Computed values

## fluorite-type Al2Cu (space group Fm-3m), at 5 GPa
PET-OMat-S (machine-learned potential) results
lowest Γ-point phonon frequency excluding acoustic modes (imaginary reported as negative): 281.0 cm^-1

## cubic GdS (space group Fm-3m)
DFT-PBE results
mean density of states in a window of roughly ±0.4 eV centred on E_F: 0.873 states/eV per atom
largest local magnetic moment (spin contribution): 6.883 μ_B

## hexagonal WHfSi2 (space group P-6m2), at the lattice parameters of WTiSi2
DFT-PBE results
mean nearest-neighbour (NN) spacing: 2.565 Å
average Hf-site bond length (12 nearest neighbors): 2.832 Å

## trigonal RhCo2Ag (space group P3m1)
DFT-PBE results
Drude plasma energy ħω_p along the c axis: 4.226 eV
orientation-averaged ρλ product: 8.535 10⁻¹⁶ Ω m²
basal-plane resistivity scaling figure of merit (ρ_0λ): 6.957 10⁻¹⁶ Ω m²
out-of-plane (c-axis) ρλ product: 15.62 10⁻¹⁶ Ω m²

## LaYAl2O6 (space group I-42m), -2.4% uniaxial strain along [100]
DFT-PBEsol results
hole conductivity effective mass (directional harmonic mean): 0.957 m0
E_strain: 6.148 meV atom⁻¹
applied uniaxial stress (σ > 0 for tension): -7.882 GPa

## trigonal EuSiN2 (space group P3m1)
r2SCAN+rVV10 results
calculated band gap: 0.00 eV

## 2H-CuInO2
PW91 results
calculated direct band gap: 0.781 eV

## α-WSi2, under biaxial strain of -1% in the (001) plane
DFT-PBE results
perpendicular strain ε_⊥ along the (001) normal: 0.364 %

## hexagonal WAl5 (space group P6_322)
PET-OMat-S (machine-learned potential) results
average volume per atom: 15.4 Å^3/atom

## layered perovskite Sr2TiO4
WC results
bulk modulus K: 140 GPa

## Sr2RuSnO6 (space group I4/m)
MACE-MPA-0 (machine-learned potential) results
average volume per atom: 13.2 Å^3/atom

## rhombohedral PbZnSeTe (space group R3m)
DFT-PBE results
calculated direct band gap: 0.874 eV

## trigonal HfTi4S3Se7 (space group P3m1)
r2SCAN+D3(BJ) results
a-axis length: 3.545 Å
unit-cell parameter c: 29.83 Å
density ρ: 5.211 g/cm^3
mean nearest-neighbour (NN) spacing: 2.519 Å
shortest Ti–X distance (X in the first shell): 2.425 Å
distance from titanium to the furthest atom in its first coordination sphere: 2.573 Å

## rutile SnO2 (space group P42/mnm)
DFT-HSE06 results
calculated band gap: 2.40 eV
observed: band gap = 3.6 eV (300 K, optical)

## CoFe (space group P-6m2), +2% uniaxial strain along [0001]
DFT-PBE results
remark: doubtful
mean lateral strain ε_lat: -0.421 %

## tetragonal Bi2OTeCl2 (space group P-4m2)
SevenNet-l3i5 (machine-learned potential) results
remark: without LO-TO splitting
highest-frequency Γ mode without LO–TO splitting: 213 cm^-1

## orthorhombic NbMo3Se8 (space group Pmm2)
DFT (LDA) results
remark: doubtful
mean density of states in a window of roughly ±0.4 eV centred on E_F: 0.276 states/eV per atom

## CuPt-ordered InGaP2 (space group R3m)
MACE-MPA-0 (machine-learned potential) results
arithmetic mean of the Voigt and Reuss shear moduli: 34.01 GPa
Hill-averaged Young's modulus: 87.85 GPa
elastic stiffness constant C11: 117.7 GPa
elastic stiffness constant C12: 46.79 GPa
elastic stiffness constant C13: 42.12 GPa
elastic stiffness constant C33: 135.6 GPa

## tetragonal Ge5SiN8 (space group I-4)
DFT-PBEsol results
average volume per atom: 11.0 Å^3/atom

## trigonal In5BN6 (space group P31m)
PBE0@PBE results
calculated direct band gap: 1.841 eV

## trigonal HfS2 (space group P-3m1), at the lattice parameters of HfSe2
rev-vdW-DF2 results
elastic stiffness constant C33: 3.55 GPa
elastic stiffness constant C44: 4.33 GPa
isotropic Poisson ratio (VRH): 0.099

## trigonal Sn4S3Se5 (space group P3m1)
PBE+D3(BJ) results
density ρ: 5.803 g/cm^3
mean nearest-neighbour (NN) spacing: 2.744 Å
a-axis length: 3.748 Å
unit-cell parameter c: 22.72 Å
average Sn-site bond length (6 nearest neighbors): 2.753 Å

## wurtzite ZnS
PBE0 results
calculated band gap: 3.78 eV
observed: band gap = 3.91 eV (2H, 2 K, gap at Gamma)

## Ge2SiN4 (space group Cc), +2.4% biaxial strain in the (001) plane
DFT-PBEsol results
E_strain: 16.60 meV atom⁻¹
direction-averaged in-plane stress σ_ip (positive for tension): 10.13 GPa

## β-MoGe2, under biaxial strain of -0.5% in the (001) plane
CHGNet 0.3.0 (machine-learned potential) results
E_strain: 0.487 meV atom⁻¹
direction-averaged in-plane stress σ_ip (positive for tension): -0.946 GPa

## tetragonal NaLaHf2O6 (space group I-42m)
DFT-PBEsol results
hole conductivity effective mass (directional harmonic mean): 1.143 m0

## Co2Ni2GeSi3 (space group Pm)
DFT-PBE results
average volume per atom: 12.3 Å^3/atom

## monoclinic SrV2Hg2 (space group C2/m)
DFT-PBE results
a-axis length: 9.970 Å
lattice parameter b: 5.402 Å
unit-cell parameter c: 9.692 Å
interaxial angle β in the conventional cell: 117.1 °

## monoclinic Sn4S5Se3 (space group Cm)
PET-OMat-S (machine-learned potential) results
remark: without LO-TO splitting
highest-frequency Γ mode without LO–TO splitting: 291 cm^-1

## W3NbSi8 (space group P2/m)
RPBE results
mean density of states in a window of roughly ±0.4 eV centred on E_F: 0.227 states/eV per atom

## tetragonal ScGa2AlN4 (space group P-42m)
SevenNet-l3i5+D3(BJ) (machine-learned potential) results
lowest Γ-point phonon frequency excluding acoustic modes (imaginary reported as negative): 171.6 cm^-1

## orthorhombic Pb3CdS4 (space group Pmmm), +2% (001) biaxial strain, out-of-plane dimension fixed
DFT-r2SCAN results
E_strain: 8.046 meV atom⁻¹
direction-averaged in-plane stress σ_ip (positive for tension): 2.590 GPa